DFT results

Q: What does r2SCAN+rVV10 give for ZnAlAsSe (R3m)?
A: The ρ<sub>calc</sub> is 4.53 g cm⁻³, the energy relative to competing phases is 1 meV atom⁻¹ and the cohesive energy E<sub>c</sub> is 3.51 eV atom⁻¹.

Task: estimate the DFT-r2SCAN result for BaPRbS<sub>4</sub> (Pnma, no. 62).
Answer: ρ<sub>calc</sub> 3.17 g cm⁻³, energy relative to competing phases -33 meV atom⁻¹ and cohesive energy E<sub>c</sub> 3.98 eV atom⁻¹

Q: What does DFT-r2SCAN give for the (001) Cu<sub>3</sub>Ti surface (Pmmn, no. 59)?
A: The γ<sub>surf</sub> is 1.93 J/m².

Task: estimate the DFT-r2SCAN result for the (211) CoCrGa<sub>2</sub> surface (Fm-3m, no. 225).
Answer: electron work function 4.41 eV

Task: estimate the DFT-r2SCAN result for Hf16H (P3m1) (no spin).
Answer: ρ<sub>calc</sub> 13.13 g cm⁻³, cohesive energy E<sub>c</sub> 6.15 eV atom⁻¹ and N(E<sub>F</sub>) 0.681 per eV per atom

Task: estimate the DFT-HSE06 result for LuBi8In3Nb4O28 (P2/m).
Answer: cell volume per atom 14.0 A^3/atom

Q: What does DFT-r2SCAN give for the (041) surface of NbTe5 (Cmcm)?
A: The electron work function is 4.42 eV.

Task: estimate the DFT-r2SCAN result for Hf15Ti16CoAl16 (P-3m1) (remark: with spin-orbit coupling).
Answer: energy relative to competing phases 51 meV atom⁻¹

Task: estimate the DFT-r2SCAN result for Cd<sub>15</sub>MnN<sub>32</sub>Si<sub>16</sub> (P1, no. 1).
Answer: ρ<sub>calc</sub> 5.81 g cm⁻³, energy relative to competing phases 21 meV atom⁻¹ and cohesive energy E<sub>c</sub> 4.61 eV atom⁻¹

Q: What does DFT-r2SCAN give for CrGe<sub>16</sub>P<sub>32</sub>Zn<sub>15</sub> (I-4, no. 82)?
A: The cell volume per atom is 19.9 A^3/atom.

Q: What does DFT-r2SCAN give for the (301) surface of Ni4Cu4Zn (I4/mmm)?
A: The electron work function is 4.88 eV.

Task: estimate the RPBE result for the (110) Si<sub>4</sub>Th<sub>2</sub>Zr<sub>3</sub> surface (P4<sub>1</sub>2<sub>1</sub>2, no. 92) (remark: on (110), with the saddle 1.21 eV below the gas).
Answer: DFT-RPBE N<sub>2</sub> dissociation barrier starting from the gas-phase molecule 0.00 eV

Q: What does r2SCAN+D4 give for BiSb<sub>3</sub>Te<sub>6</sub> (R3m, no. 160)?
A: The bulk modulus K is 28 GPa.
Experimentally, BiSb3Te6 (alloy, R-3m) has a bulk modulus of 39 GPa (ultrasonic pulse-echo).

Q: What does DFT-r2SCAN give for LaFeSi (P4/nmm)?
A: The ΔE<sub>f</sub> is -0.48 eV atom⁻¹.

Q: What does DFT-r2SCAN give for Bi<sub>17</sub>O<sub>36</sub>VY<sub>6</sub> (P1, no. 1)?
A: The bulk modulus K is 54 GPa.

Q: What does DFT-r2SCAN give for SbSiV<sub>6</sub> (Pm-3, no. 200)?
A: The ΔE<sub>f</sub> is -0.37 eV atom⁻¹.